Computed values

GGA-PBEsol gives MoO4W (P-6m2) (remark: doubtful: it includes the strain energy of another functional's geometry) a formation energy of -2.01 eV/atom.
SCAN predicts that In4BAsSb4 (R-3m) (remark: doubtful: it includes the strain energy of another functional's geometry) has a formation energy of 0.23 eV/atom.
r2SCAN meta-GGA gives La5Sn3 (P63/mcm) a formation energy of -0.83 eV/atom.
GGA-PBE gives GaV3 (Cmmm) a formation energy of -0.08 eV/atom.
vdW-DF2 gives HfSe8Ti3 (Cmmm) (remark: doubtful: it includes the strain energy of another functional's geometry) a formation energy of -0.60 eV/atom.
DFT-LDA predicts that Mo2S3Te5W2 (Pm) (remark: doubtful: it includes the strain energy of another functional's geometry) has a formation energy of -0.47 eV/atom.
BLYP predicts that B2NP (R-3m) has a formation energy of 1.26 eV/atom.
GGA-PBEsol gives Pb6SnS7 (R-3) a formation energy of -0.54 eV/atom.
MACE-MPA-0+D3(BJ) (machine-learned potential) predicts that Ca2TiSiO6 (Fm-3m) has a formation energy of -3.27 eV/atom.
PBE+U gives CoCuMn3O6 (R-3c) a formation energy of -1.40 eV/atom.
r2SCAN meta-GGA predicts that AlCuN2Rb (P-4m2) (remark: doubtful: it includes the strain energy of another functional's geometry) has a formation energy of -0.24 eV/atom.
GGA-PBEsol gives Al2AsP (R3m) a formation energy of -0.50 eV/atom.
r²SCAN+D3(BJ) gives S6Sn2Zr (P-3m1) a formation energy of -1.01 eV/atom.
WC predicts that ScInAl2Se6 (R3) (remark: doubtful: it includes the strain energy of another functional's geometry) has a formation energy of -0.94 eV/atom.
GGA-PBE predicts that BiHg3 (Fm-3m) has a formation energy of 0.11 eV/atom.
GGA-PBE predicts that O4TaY (I41md) has a formation energy of -3.20 eV/atom. When O4TaY (M' monoclinic, P2/c) is measured, the formation enthalpy is -2067 kJ/mol (powder, 298 K, oxide melt solution calorimetry with literature oxide enthalpies).